First-principles data

Q: What does r2SCAN give for YbRhH3 [Pm-3m]?
A: The heat of formation is -0.66 eV atom⁻¹.

Q: What does r2SCAN give for HoCd [Pm-3m]?
A: The heat of formation is -0.39 eV atom⁻¹.

Q: What does r2SCAN+rVV10 give for BaSn4Te5 [I4/m]?
A: The heat of formation is -0.60 eV atom⁻¹.

Measurements on Cu2ZnSnS4 (I-4) find a formation enthalpy of -467.6 kJ/mol.
Task: estimate the r2SCAN result for wurtzite-stannite Cu2ZnSnS4.
Answer: heat of formation -0.57 eV atom⁻¹

Q: What does r2SCAN give for Cs2Nb3Sn5Br [P-6m2]?
A: The heat of formation is -0.42 eV atom⁻¹.

Q: What does r2SCAN give for CaY2Zn4Ge2 [P-3m1]?
A: The heat of formation is -0.58 eV atom⁻¹.

Task: estimate the r2SCAN+rVV10 result for CuNbSe2 [P63mc].
Answer: heat of formation -0.71 eV atom⁻¹

Q: What does r2SCAN+rVV10 give for KNaAgBi [P4/nmm]?
A: The heat of formation is -0.24 eV atom⁻¹.

Q: What does r2SCAN+rVV10 give for La3P2I [P-3m1]?
A: The heat of formation is -1.73 eV atom⁻¹.

Q: What does r2SCAN+rVV10 give for HgZn2Se2Br2 [P-4m2]?
A: The heat of formation is -0.71 eV atom⁻¹.

Task: estimate the r2SCAN result for Sr2Pd [Pnma].
Answer: heat of formation -0.41 eV atom⁻¹

Q: What does r2SCAN give for Ac2PBr [R-3m]?
A: The heat of formation is -1.71 eV atom⁻¹.

Q: What does r2SCAN give for Rb2RhH7 [Fmm2]?
A: The heat of formation is -0.31 eV atom⁻¹.

Q: What does r2SCAN give for TiSiO4 [I-4]?
A: The heat of formation is -3.09 eV atom⁻¹.

Task: estimate the r2SCANh result for ScTeCl [Pmmn].
Answer: heat of formation -1.90 eV atom⁻¹

Q: What does r2SCAN+rVV10 give for BiInTe3 [R3m]?
A: The heat of formation is -0.31 eV atom⁻¹.

Q: What does r2SCAN give for CaOs2P2 [I4/mmm]?
A: The heat of formation is -0.74 eV atom⁻¹.

Q: What does PBEsol give for LaMg2Zn2 [I4/mmm]?
A: The heat of formation is -0.21 eV atom⁻¹.

Task: estimate the HSE06 result for PtGeAs [P21/c].
Answer: heat of formation -0.54 eV atom⁻¹

Q: What does PBEsol give for Mg2In [I41/amd]?
A: The heat of formation is -0.11 eV atom⁻¹.

Q: What does r2SCAN+rVV10 give for 211 MAX phase Ti2AlC?
A: The heat of formation is -0.80 eV atom⁻¹.

Q: What does r2SCAN give for Ag2Sn [Pnma]?
A: The heat of formation is 0.09 eV atom⁻¹.

Task: estimate the PBE0 result for Cs14Zr7AsF39 [P3].
Answer: heat of formation -3.45 eV atom⁻¹

Task: estimate the PBEsol result for SrHgTl2 [P4/mmm].
Answer: heat of formation -0.33 eV atom⁻¹